Simulation summary

compound & symmetry & method & remark & theoretical bandgap [eV] & experiment \\
\hline
Cd2AlTaO6 & P21/c & DD-r2SCANH with spin-orbit coupling & - & 4.96 & - \\
yttrium oxytelluride & No. 164 & HSE06 & - & 1.50 & - \\
thiospinel CuIr$_{2}$S$_{4}$ & - & r2SCAN+rVV10 & - & 0.00 & CuIr2S4 (triclinic charge-ordered low-temperature phase, P-1): band gap = 0.15 eV (single crystal, infrared reflectance) \\
Co$_{8}$Ga$_{7}$Ge$_{5}$ & No. 156 & r²SCAN & - & 0.00 & - \\
BeSb$_{2}$O$_{6}$ & No. 136 & HSE06 & - & 3.60 & - \\
WP$_{12}$O$_{24}$ & No. 2 & HSE06 & - & 4.39 & - \\
Nd7CO10 & P-1 & HSE06 & 4f levels left out & 4.84 & - \\
olivine-type calcium thiosilicate & - & HSE06 & - & 4.26 & - \\
RbTaN2 & Pna21 & DD-RSH-CAM with spin-orbit coupling & - & 3.95 & RbTaN2 (Pbca): band gap = 2.5 eV (powder, diffuse reflectance) \\
Sr$_{5}$Ge$_{2}$Po$_{2}$ & No. 64 & HSE06 & - & 1.33 & - \\
lutetium oxyselenide & No. 194 & HSE06 & - & 3.01 & - \\
RaTcO3 & P63/mmc & HSE06 & - & 3.03 & - \\
Ba$_{2}$MgH$_{6}$ & No. 186 & HSE06 & - & 3.94 & - \\
cadmium chloride & No. 166 & an optimally tuned hybrid with spin-orbit coupling & - & 6.50 & band gap = 6.4 eV (single crystal, near-normal-incidence reflectance) \\
Rb$_{8}$PbSn$_{3}$Te$_{12}$ & No. 5 & HSE06+D3 & - & 1.37 & - \\
HgGeF$_{6}$ & No. 148 & an optimally tuned hybrid with spin-orbit coupling & - & 7.38 & - \\
NaTl$_{5}$Sr$_{9}$O$_{12}$ & No. 157 & HSE06 & - & 2.48 & - \\
NaGaSi$_{2}$O$_{6}$ clinopyroxene & - & r²SCAN & - & 5.32 & - \\
InGaO$_{3}$ II & - & HSE06 & - & 3.26 & InGaO3 (β-Ga2O3 type, C2/m): band gap = 3.3 eV (approximate) \\
silver monofluorophosphate & No. 15 & HSE06 & - & 2.67 & - \\
VO2F·H2O & Pc & r2SCAN+rVV10 & - & 2.45 & - \\
LiZn$_{2}$InSe$_{4}$ & No. 31 & HSE06 & - & 2.46 & - \\
zinc germanate & No. 148 & HSE06 & - & 4.06 & band gap = 4.6 eV (willemite) \\
Mg$_{8}$Mo$_{16}$O$_{55}$Te & No. 1 & HSE06 & - & 2.70 & - \\
Ca2Pb3O8 & C2/m & HSE06 & - & 2.47 & - \\
Rb$_{2}$BiSbTe$_{4}$ & No. 166 & HSE06 with spin-orbit coupling & - & 0.72 & - \\
Hf$_{12}$InPbGe$_{4}$C$_{6}$ & No. 174 & r²SCAN & - & 0.00 & - \\
La4CuAu2As8 & P1 & r²SCAN & - & 0.00 & - \\
Fe15Rh8B6 & Fm-3m & r²SCAN & - & 0.00 & - \\
Y$_{2}$BeAl$_{2}$O$_{7}$ & No. 113 & HSE06 & - & 5.90 & - \\
K$_{4}$BaY$_{6}$S$_{12}$ & No. 12 & r2SCAN+rVV10 & - & 2.64 & - \\
AuP5O13 & Pc & HSE06 & - & 3.73 & - \\